DFT results

Crystal & Space group & System & Method & Remark & Result & expt. \\
\hline
C$_4$H$_{12}$F$_4$O$_2$S$_2$Sn$_2$ & P-1 & pressure: 3 GPa & r²SCAN+D3(BJ)-ATM & - & cell volume per atom 9.9 Å^3/atom & C4H12F4O2S2Sn2 (P-1) at ambient pressure: volume 11.90 Å³/atom (100 K, diffraction) \\
InFe$_3$ & Fm-3m & - & SevenNet-l3i5 (machine-learned potential) & - & min. optical phonon freq. at Γ (imag. as negative) 125.2 1/cm & - \\
ZnNi$_8$ & I4/mmm & - & hybrid DFT (HSE06) & - & cell volume per atom 11.3 Å^3/atom & - \\
BaVO2H & P4/mmm & - & SCAN+rVV10 & - & N(E) within ~0.2 eV of E$_F$ 0.297 states/eV per atom; spin polarisation in the vicinity of the Fermi level 100 %; largest local magnetic moment (spin contribution) 1.807 Bohr magnetons & - \\
MnZnAsO & P4/nmm & 90-degree spiral spin configuration & DFT (PBEsol) & - & calculated band gap E$_g$ 0.00 eV & - \\
MoPt4Ni4 & I4/mmm & - & TM & - & N(E) within ~0.2 eV of E$_F$ 1.250 states/eV per atom & - \\
PdMoNb$_6$ & Cmmm & pressure: 6 GPa & DFT (r2SCAN) & - & N(E) within ~0.2 eV of E$_F$ 0.722 states/eV per atom & - \\
GaCuSi$_2$O$_6$ & R3 & (0001)-plane biaxial strain: -2% & DFT (PBEsol) & - & energy relative to the unstrained structure 12.35 meV atom⁻¹; ⟨σ$_∥$⟩ (tension positive) -10.46 GPa & - \\
Al$_2$In$_3$P$_3$As$_2$ & Cm & - & AM05 & - & cell volume per atom 24.7 Å^3/atom & - \\
XeBr4 & I4/m & at 4 GPa & rVV10 & - & cell volume per atom 28.9 Å^3/atom & - \\
Ga$_2$Hf$_2$C & R-3m & - & hybrid DFT (HSE06) & - & calculated band gap E$_g$ 0.00 eV & - \\
Al$_{12}$Cu$_2$LaSr & I4/mmm & - & PET-OMAD-S (machine-learned potential) & - & compression modulus 69 GPa & - \\
BaSrScFeO6 & F-43m & - & DFT (r2SCAN) & not the ground state; doubtful & m$_h$* (harmonic average over directions) 1.252 mₑ & - \\
Cu$_5$Au$_4$Co & P3m1 & - & LAK & - & N(E) within ~0.2 eV of E$_F$ 0.369 states/eV per atom; spin polarisation in the vicinity of the Fermi level -25.58 %; largest local magnetic moment (spin contribution) 2.136 Bohr magnetons & - \\
B$_4$SbAsP$_2$ & Pm & shear strain of +3% between the [010] and [001] directions & DFT (r2SCAN) & - & m$_h$* (harmonic average over directions) 0.319 mₑ; energy relative to the unstrained structure 4.217 meV atom⁻¹; shear stress τ 3.304 GPa & - \\
LiZn2GaS4 & I-42m & - & MACE-MPA-0+D3(BJ) (machine-learned potential) & - & min. optical phonon freq. at Γ (imag. as negative) 97.38 1/cm & - \\
SnIrCoMg & F-43m & lattice parameters set to MgRuIrSn values & DFT (PBEsol) & - & compression modulus 136 GPa & - \\
Cd3Hg2ZnTe6 & Cm & - & PET-MAD-S 1.6 (machine-learned potential) & - & Hill shear modulus 13.94 GPa; VRH Young's modulus 37.45 GPa; ν (Hill average) 0.343; longitudinal sound velocity v$_l$ (polycrystalline) 3.027 km s⁻¹; aggregate shear-wave velocity V$_S$ 1.479 km s⁻¹; θ$_D$ from the mean sound velocity 152.6 K & - \\
MoCdN$_2$ & P6$_3$mc & uniaxial [0001] strain of -1.5%, laterally clamped & v2-sregTM & - & N(E) within ~0.2 eV of E$_F$ 0.135 states/eV per atom & - \\
BaCu2TiS4 & I222 & at 3 GPa & N12 & - & cell volume per atom 20.7 Å^3/atom & - \\
Ni$_2$CoWSi$_5$ & Imm2 & - & SCAN & doubtful: it includes the strain energy of another functional's geometry & E$_f$ -0.25 eV per atom & - \\
SnPbMg$_2$Se$_4$ & P2/m & - & DFT (r2SCAN) & - & cell volume per atom 24.5 Å^3/atom & - \\
TiCo3 & R-3m & - & PBEsol+DMFT & - & largest screened d-shell local moment in the paramagnetic phase 0.451 Bohr magnetons; instantaneous d-shell moment (maximum over sites) 1.620 Bohr magnetons; quasiparticle mass enhancement 1/Z 1.627 & - \\
Ni$_4$Co$_5$Ir & P3m1 & pressure: 5 GPa & DFT (r2SCAN) & - & magnetic moment 1.25 μB per atom & - \\